Calculated properties

| Compound | Symmetry | Method | Remark | Calculated energy gap [eV] | observed |
|---|---|---|---|---|---|
| NaCl-type thorium monoantimonide | - | r²SCAN+rVV10 | - | 0.00 | - |
| AuAlGeTe₃ | R3m | DFT-HSE06 | - | 0.31 | - |
| RbNi₂P₂ | I4/mmm | DFT-r2SCAN | - | 0.00 | - |
| Ba₂SrMoO₆ | Fm3̄m | DFT-HSE06 | - | 3.53 | - |
| KTl₂BiCl₆ | R3̄ | DD-r²SCANH with spin-orbit coupling | - | 4.96 | - |
| potassium metavanadate | Pbcm | DFT-HSE06 | - | 4.66 | band gap = 3.1 eV (powder, 295 K, diffuse reflectance) |
| CdP2 | Pna21 | HSE06+D3 | - | 2.11 | CdP2 (phase not stated): band gap = 1.93 eV (approximate) |
| ScNi₄H₅ | I4/m | DFT-r2SCAN | - | 0.00 | - |
| BiAlS₃ | Ama2 | G0W0 with spin-orbit coupling | - | 2.45 | - |
| LiCuO | I4/mmm | DFT-r2SCAN | - | 1.49 | - |
| LiTb₃SnTe₃ | Pm3̄m | DFT-HSE06 | 4f levels left out | 0.00 | - |
| Na2HfCl6 | P-31m | DFT-HSE06 | - | 5.52 | - |